DFT results

Calculations on the Sb(Te) defect (site 4 of 4) in Mo2NbTe8W (#187) (1 out of 32) with rVV10 (remark: doubtful: the cells may differ in a second way, such as a distortion that only some of them made, so their differences needn't come from the stated change) yield a N(E) within ~0.4 eV of EF of 0.433 states/eV per atom. Calculations on the Li(Cd) defect in AsCdSbSn (#160) (1 out of 7) with LDA (remark: doubtful: it includes the strain energy of another functional's geometry) yield a substitutional energy of -0.3 eV. With PBEsol, we obtain for the (10-10) surface of KCoCl3 (P63/mmc) (5.9 Å film) a N(E) within ~0.2 eV of EF of 0.920 states/eV per atom, a spin polarization near the Fermi level of -96.83 % and a highest spin moment of any atom of 2.455 μB. Calculations on TiNb2TaC4 (P4/mmm) with PBEsol yield a N(E) within ~0.4 eV of EF of 0.343 states/eV per atom. With PET-OMat-S (machine-learned potential), we obtain for the Ge(Sn)^{×} defect (site 1 of 3) in Au3Ba2GeSn4 (#115) (30-atom host supercell, chemical potentials taken from the elemental phases) a formation energy of 0.3 eV. Calculations on the (010) surface of NbPdSi (Pnma) (5.6 Å film) with HSE06 yield a N(E) within ~0.2 eV of EF of 0.492 states/eV per atom. With BEEF-vdW, we obtain for a (110) slab of P2Pd7Sn (#69) (5.9 Å thick film) a N(E) within ~0.2 eV of EF of 0.491 states/eV per atom. Calculations on NaCl-type plutonium arsenide with r²SCAN yield a N(E) within ~0.2 eV of EF of 1.840 states/eV per atom, a ⟨vF⟩ of 1.158 10⁵ m/s, a spin polarization near the Fermi level of 97.57 % and a highest spin moment of any atom of 4.978 μB. When it is measured, the ordered moment is 0.67 μB (for Pu). Calculations on CoPd2 (#12) with PBEsol+DMFT yield a maximum dynamically screened moment of a d shell in the paramagnetic state of 1.779 μB and a maximum equal-time d-shell moment of 1.968 μB. Calculations on a neutral Mg-on-Cu antisite in Mg4AuCu (I422) (48-atom cell, from the pure elements) with r2SCAN+SOC (remark: doubtful: it includes the strain energy of another functional's geometry) yield a formation energy of 0.6 eV. Calculations on LaHS2 (P21/m) with HSE06 yield a theoretical bandgap of 3.3 eV. Calculations on orthorhombic lanthanum manganite with WC yield a highest spin moment of any atom of 3.547 μB. As measured, it has an ordered moment of 3.7 μB (orthorhombic, for Mn, 4.2 K).